Q: What does DFT (PBEsol) give for Zr substituting for Ti (12-fold site) in Ti3B2 (P4/mbm) (1 in 18)?
A: The density of states within about 0.4 eV of the Fermi level is 0.920 states/eV per atom.

Task: estimate the DFT (PBEsol) result for a neutral vacant Sc site (Va_Sc) (next to 2 C and 1 N) in C1 N1 Sc4 Se2 (P2/m, #10) (32-atom cell).
Answer: density of states within about 0.4 eV of the Fermi level 0.184 states/eV per atom

Q: What does OFR2 give for Au12AgZn3 (P4/mmm)?
A: The density of states within about 0.4 eV of the Fermi level is 0.294 states/eV per atom.

As measured, Co2B (I4/mcm) has an ordered moment of 0.8 μB (tetragonal CuAl2-type, for Co).
Task: estimate the SOGGA result for Co2B (I4/mcm).
Answer: density of states within about 0.4 eV of the Fermi level 1.063 states/eV per atom, spin polarisation near the Fermi level -48.27 % and largest spin moment on one atom 0.947 μB

Task: estimate the hybrid DFT (HSE06) result for a neutral Ca interstitial in CaAg4P2 (Cmmm) (35-atom cell).
Answer: density of states within about 0.4 eV of the Fermi level 0.176 states/eV per atom

Q: What does DFT (r2SCAN) give for Mo1 Se4 Ti1 (Cm, #8)?
A: The density of states within about 0.4 eV of the Fermi level is 0.559 states/eV per atom.

Task: estimate the DFT-LDA result for Co on a lattice site (Co_Sb) in rhombohedral Sb (1 in 32).
Answer: density of states within about 0.4 eV of the Fermi level 0.390 states/eV per atom

Task: estimate the HSE12s result for a neutral vacant Nb site (Va_Nb) (next to 1 Nb and 7 Ta) in Nb3 Ta4 (R-3m, #166) (28-atom cell).
Answer: density of states within about 0.4 eV of the Fermi level 1.070 states/eV per atom

Task: estimate the DFT (r2SCAN) result for an As-on-Si substitution (As_Si) (6-fold site) in Hf2 Ni12 Si7 (P-3, #147) (1 in 14) (remark: doubtful: the average over energy may be far from the value at the Fermi level itself, and can even change the other way).
Answer: density of states within about 0.4 eV of the Fermi level 0.493 states/eV per atom

Q: What does DFT (r2SCAN) give for a neutral vacant Pd site (Va_Pd) (site 1 of 3) in La3 Pd4 (R-3, #148) (28-atom cell)?
A: The density of states within about 0.4 eV of the Fermi level is 0.630 states/eV per atom.

Task: estimate the r²SCAN-L result for Cl substituting for Te (site 4 of 4) in Sb4AsTe7 (P-3m1) (14.3% Cl).
Answer: density of states within about 0.4 eV of the Fermi level 0.374 states/eV per atom

Q: What does DFT (r2SCAN) give for a neutral Ni vacancy (site 2 of 4) in CoPd2Ni9 (P4/mmm) (48-atom cell)?
A: The density of states within about 0.4 eV of the Fermi level is 1.096 states/eV per atom, the spin polarisation near the Fermi level is -73.65 % and the largest spin moment on one atom is 2.113 μB.

Q: What does WC give for Au2 Ga1 Pd1 Sc4 (R-3m, #166)?
A: The density of states within about 0.4 eV of the Fermi level is 0.765 states/eV per atom.

Q: What does TM give for Al1 Ga4 Pd1 (I4/mcm, #140) (remark: doubtful)?
A: The density of states within about 0.4 eV of the Fermi level is 0.261 states/eV per atom.

Q: What does DFT (r2SCAN) give for Si substituting for Ga in PtAuGa2 (P-3m1) (5.56% Si)?
A: The density of states within about 0.4 eV of the Fermi level is 0.344 states/eV per atom.

Q: What does hybrid DFT (HSE06) give for a Ge-on-Sb substitution (Ge_Sb) in Pd6 Sb1 Sc1 (P4/mmm, #123) (1 in 4)?
A: The density of states within about 0.4 eV of the Fermi level is 0.271 states/eV per atom.

Task: estimate the DFT-LDA result for Ge5 Ni4 Pt4 Si3 (Cm, #8).
Answer: density of states within about 0.4 eV of the Fermi level 0.329 states/eV per atom

Task: estimate the MGGAC result for Co2 I1 Tb2 (P63/mmc, #194).
Answer: density of states within about 0.4 eV of the Fermi level 1.244 states/eV per atom, spin polarisation near the Fermi level -60.15 % and largest spin moment on one atom 5.824 μB

Task: estimate the AM05 result for As1 Mg2 Ni3 (R-3m, #166).
Answer: density of states within about 0.4 eV of the Fermi level 0.501 states/eV per atom

Q: What does r²SCAN+rVV10 give for a Fe-on-Ir substitution (Fe_Ir) (5-fold site) in Ge7 Ir5 (I4mm, #107) (1 in 15)?
A: The density of states within about 0.4 eV of the Fermi level is 0.399 states/eV per atom.

Task: estimate the DFT-LDA result for a neutral Ga vacancy in CuZn2GaSe4 (R3m) (32-atom cell).
Answer: density of states within about 0.4 eV of the Fermi level 0.295 states/eV per atom

Q: What does DFT (PBEsol) give for a neutral vacant Sn site (Va_Sn) (site 3 of 3) in Au4 Ga3 Sn3 (P3m1, #156) (40-atom cell)?
A: The density of states within about 0.4 eV of the Fermi level is 0.351 states/eV per atom.

Q: What does DFT (PBEsol) give for a neutral vacant Ta site (Va_Ta) (6-fold site) in C1 N2 Ta2 W1 (P1, #1) (36-atom cell)?
A: The density of states within about 0.4 eV of the Fermi level is 0.210 states/eV per atom.

Q: What does DFT (PBEsol) give for a Ba-on-Sr substitution (Ba_Sr) in Ge3 Mg4 Sr1 (P4/mmm, #123) (1 in 4)?
A: The density of states within about 0.4 eV of the Fermi level is 0.196 states/eV per atom.

Q: What does DFT (r2SCAN) give for a Mn-on-Sc substitution (Mn_Sc) in CsCl-type ScRu (1 in 16)?
A: The density of states within about 0.4 eV of the Fermi level is 0.832 states/eV per atom, the spin polarisation near the Fermi level is 3.08 %, the net spin moment of the cell is 3.312 μB and the largest spin moment on one atom is 3.513 μB.

Q: What does DFT (r2SCAN) give for a neutral O vacancy in Fe3H4O2F8 (C2/m) (34-atom cell) (remark: not the ground state)?
A: The density of states within about 0.4 eV of the Fermi level is 0.234 states/eV per atom, the spin polarisation near the Fermi level is -100 %, the net spin moment of the cell is 28 μB and the largest spin moment on one atom is 4.082 μB.

Task: estimate the DFT (r2SCAN) result for W substituting for Nb in Zr3NbC2N2 (R-3m) (1 in 4).
Answer: density of states within about 0.4 eV of the Fermi level 0.297 states/eV per atom

Task: estimate the hybrid DFT (HSE06) result for a Tl-on-In substitution (Tl_In) (11-fold site) in In3 Pd2 (P-3m1, #164) (1 in 27).
Answer: density of states within about 0.4 eV of the Fermi level 0.226 states/eV per atom

Q: What does hybrid DFT (HSE06) give for a neutral vacant Ru site (Va_Ru) (11-fold site) in As4 Mg1 Ru6 (P-6m2, #187) (33-atom cell)?
A: The density of states within about 0.4 eV of the Fermi level is 0.421 states/eV per atom.

Task: estimate the DFT (PBEsol) result for Cs2TaI6 (Fm-3m).
Answer: density of states within about 0.4 eV of the Fermi level 0.707 states/eV per atom

Task: estimate the WC result for a Pt-on-Au substitution (Pt_Au) (site 3 of 3) in Ag1 Au4 Ba2 Sb3 (C222, #21) (1 in 12).
Answer: density of states within about 0.4 eV of the Fermi level 0.307 states/eV per atom

Task: estimate the DFT (r2SCAN) result for BaNi2P4 (I4/mmm).
Answer: density of states within about 0.4 eV of the Fermi level 0.381 states/eV per atom